First-principles data

- Ta2NbN3 in R32: PBEsol lowest optical phonon at the zone centre (negative if imaginary) 220.8 cm⁻¹
- ordered In0.5Al0.5P in P-4m2, #115, +1.6% [110] uniaxial strain: PBEsol shear modulus (Hill average) 37.94 GPa, Young's modulus (Hill average) 97.33 GPa, energy relative to the unstrained cell 1.285 meV/atom, uniaxial stress, positive in tension 1.158 GPa, Poisson's ratio (Hill average) 0.283
- Cd2C in Fm-3m: PBE+D3(BJ) density of states within about 0.2 eV of the Fermi level 0.127 states/eV per atom
- potassium hydride in Fm-3m, #225: PBE volume 23.1 Å³ per atom [observed: volume 23.15 Å³/atom (diffraction)]
- alpha-Ti in P63/mmc: r2SCAN density of states within about 0.2 eV of the Fermi level 0.903 states/eV per atom, mean Fermi velocity 2.949 10⁵ m/s
- wurtzite boron arsenide: PBEsol hole mass (harmonic mean over directions) 0.296 m_e, shear modulus (Hill average) 129.7 GPa, Young's modulus (Hill average) 297.9 GPa, elastic constant C11 332.4 GPa, elastic constant C12 59.23 GPa [observed: BAs (cubic, F-43m): Young's modulus 388 GPa (single crystal); BAs (zincblende, F-43m): shear modulus 128 GPa (single crystal, averaged)]
- indium phosphide, under 4 GPa: PBEsol mean electron mass 0.06 electron masses [observed: InP (zincblende, F-43m) at ambient pressure: electron mass 0.077 m_e (300 K)]
- hexagonal lanthanum chloride in P63/m, #176, -3% biaxial strain parallel to (0001): PET-OMat-S (machine-learned potential) mean lattice thermal conductivity at 300 K 2.068 W/(m K), lattice thermal conductivity across the c axis at 300 K 1.776 W/(m K), lattice thermal conductivity along the c axis at 300 K 2.654 W/(m K), mean lattice thermal conductivity at 300 K with a single isotope of each element 2.083 W/(m K)